InN3ScY (space group P-3m1) (P-3m1 chemical order, 33% hetero-pairs) was studied in DFT-PBEsol, where its me* equals 0.48 m0.
Within DFT-PBEsol, ordered W0.2Mo0.8C (space group Amm2) ((001)-plane biaxial strain: +1.6%, cell clamped out of plane) is found to have an avg. NN distance rNN of 2.201 Å, a shortest center-to-vertex distance in the W coordination polyhedron of 2.196 Å and a maximum distance from W to its first-shell neighbors of 2.205 Å.
Within WC, Se2Si (space group P4_2/mnm) is found to have a volume of 21 Å³ per atom. Experimentally, Se2Si (Ibam) has a volume of 28.28 Å³/atom (diffraction).
Within MACE-MPA-0+D3(BJ) (machine-learned potential), ordered ScIn0.5Ga0.5O3 (space group P-3m1) (+0.8% (0001) biaxial strain) is found to have a volume of 12 Å³ per atom.
ordered Zr0.8Hf0.2O2 (space group R-3m) (+2% (0001) biaxial strain) was studied in DFT-PBE, where its me* equals 0.87 m0.
Within HSE06@PBE, cubic F6K2Si (uniaxial strain ε = +1.6% along [001]) is found to have a calculated direct band gap of 9.387 eV. Measurements on unstrained F6K2Si (Fm-3m) find an optical gap of 9.6 eV (powder, 7.3 K, exciton peak in synchrotron VUV luminescence excitation spectrum).
CoNiSi4 (space group R-3m) was studied in DFT-PBE (remark: doubtful: it includes the strain energy of another functional's geometry), where its heat of formation equals -0.4 eV atom⁻¹.
Within RPBE, a sheet of NdLaBr4 (+6% biaxial strain in its plane) is found to have an E_vac − EF of 3.9 eV.